{"compound": "F6 Ra1 Sn1", "space_group": "R-3", "method": "HSE06", "calculated largest spacing between adjacent energy levels near the Fermi level [eV]": 7.614, "calculated HOMO-LUMO gap [eV]": 7.614}
{"compound": "Ba2 Cd1 Te3", "space_group": "Pnma", "system": "neutral vacancy on the Te sublattice (site 3 of 3), 48-atom cell", "method": "DSH", "calculated largest spacing between adjacent energy levels near the Fermi level [eV]": 2.144, "calculated HOMO-LUMO gap [eV]": 2.144}
{"compound": "Dy1 Tl1(110)", "space_group": "Pm-3m", "system": "8.0 Å film", "method": "PBEsol", "mean distance to the closest neighbouring atom [Å]": 3.254, "z_max − z_min of the slab's atomic positions [Å]": 5.421, "shortest nearest-neighbor distance [Å]": 3.241}
{"compound": "Cr1 S3 Sb1(001)", "space_group": "Pnma", "system": "18.8 Å film", "method": "HSE12", "magnetic moment per atom [Bohr magnetons per atom]": 0.60}
{"compound": "pseudobrookite-type MgTi2O5", "system": "Ti-site Zr, 1 in 12", "method": "HSE06", "calculated largest spacing between adjacent energy levels near the Fermi level [eV]": 4.609, "calculated HOMO-LUMO gap [eV]": 4.609, "experiment": "undoped MgTi2O5 (pseudobrookite, Cmcm): band gap = 3.4 eV"}
{"compound": "F2 Sr2 Te2 Zn1", "space_group": "P-4m2", "system": "F-site Cl (site 2 of 2), 1 in 8", "method": "r2SCAN", "unit-cell parameter a [Å]": 4.281, "c-axis length [Å]": 9.458, "average of the 4 shortest interatomic distances from the doping site [Å]": 2.758, "relative change in mean atomic volume [%]": 3.124}
{"compound": "ordered In0.75Ga0.25Sb", "space_group": "C2", "method": "r2SCAN", "mean density of states in a window of roughly ±0.4 eV centred on EF [states/eV per atom]": 0.398}
{"compound": "InTaO4", "space_group": "Cmmm", "system": "(100) surface, 16.9 Å film", "method": "HISS", "calculated band-gap energy [eV]": 2.55}
{"compound": "YSc2AlN4", "space_group": "R-3m", "system": "neutral Al vacancy, 32-atom cell, from the pure elements", "method": "MACE-MPA-0 (machine-learned potential)", "E_form [eV]": 6.32}
{"compound": "Fe4 Ni1 Pt4(100)", "space_group": "I4/mmm", "system": "16.1 Å film", "method": "PBEsol", "mean density of states in a window of roughly ±0.2 eV centred on EF [states/eV per atom]": 1.070, "spin polarization near the Fermi level [%]": -52.23, "largest atomic spin magnetic moment [μ_B]": 2.965}
{"compound": "Al1 Au5 Pd6", "space_group": "Immm", "method": "r2SCAN", "mean density of states in a window of roughly ±0.4 eV centred on EF [states/eV per atom]": 0.351}
{"compound": "Pb1 S6 Sn1 Sr4", "space_group": "C2", "method": "SevenNet-l3i5 (machine-learned potential)", "bulk modulus B [GPa]": 50}
{"compound": "V5P3", "space_group": "P63/mcm", "system": "C substituting for P, 1 in 12", "method": "PBEsol+DMFT", "maximum PM-phase persistent d-shell moment [μ_B]": 0.333, "largest instantaneous d-shell moment m_inst [μ_B]": 1.906}
{"compound": "As1 Hf1 P1 Zr1", "space_group": "P-6m2", "system": "P-site Se, 1 in 8", "method": "r2SCAN", "unit-cell parameter a [Å]": 3.754, "c-axis length [Å]": 12.61, "average of the 6 shortest interatomic distances from the doping site [Å]": 2.691, "relative change in mean atomic volume [%]": 0.744}
{"compound": "In3 Ni5 Sn2(110)", "space_group": "Cmcm", "system": "7.9 Å film", "method": "HSE06", "mean density of states in a window of roughly ±0.2 eV centred on EF [states/eV per atom]": 0.381}
{"compound": "Hf5 N4(100)", "space_group": "I4/m", "system": "10.6 Å film", "method": "PBEsol", "mean density of states in a window of roughly ±0.2 eV centred on EF [states/eV per atom]": 0.482}
{"compound": "Mo5 Ti2(0001)", "space_group": "R-3m", "system": "12.7 Å film", "method": "HSE06", "remark": "doubtful: it includes the strain energy of another functional's geometry", "surface energy [J/m2]": 3.46}
{"compound": "In3Ga2N5", "space_group": "R3m", "method": "GFN1-xTB (tight binding)", "polycrystalline shear modulus in the Voigt-Reuss-Hill approximation [GPa]": 36.40, "VRH-averaged elastic modulus E [GPa]": 95.44, "stiffness matrix element C11 [GPa]": 133.9, "stiffness matrix element C12 [GPa]": 58.42, "stiffness matrix element C13 [GPa]": 55.79, "stiffness matrix element C33 [GPa]": 150.6}
{"compound": "Bi1 Na1 O6 Ti2", "space_group": "P4mm", "system": "neutral O interstitial, 30-atom cell", "method": "HSE06", "calculated largest spacing between adjacent energy levels near the Fermi level [eV]": 3.679, "calculated HOMO-LUMO gap [eV]": 3.679, "experiment": "undoped Bi1 Na1 O6 Ti2 (alloy, R3c): band gap = 3.26 eV (diffuse reflectance)"}
{"compound": "Ir1 La1 Sb1", "space_group": "P31m", "method": "optB88-vdW", "mean density of states in a window of roughly ±0.4 eV centred on EF [states/eV per atom]": 0.564}
{"compound": "Ag3 Bi2 Cu1 O6", "space_group": "Pc", "method": "SevenNet-0 (machine-learned potential)", "formation energy from the elements [eV/atom]": -0.64}
{"compound": "Ni3Fe5", "space_group": "Cmmm", "method": "WC", "mean density of states in a window of roughly ±0.4 eV centred on EF [states/eV per atom]": 1.017, "spin polarization near the Fermi level [%]": -28.35, "largest atomic spin magnetic moment [μ_B]": 2.495}
{"compound": "kagome KV3Sb5", "system": "neutral vacancy on the Sb sublattice (3-fold site), 27-atom cell", "method": "mBEEF", "mean density of states in a window of roughly ±0.4 eV centred on EF [states/eV per atom]": 0.408}
{"compound": "Bi2 Ir1 Sc4(101)", "space_group": "I4/mcm", "system": "12.3 Å film", "method": "HSE12", "remark": "doubtful: it includes the strain energy of another functional's geometry", "surface energy [J/m2]": 1.18}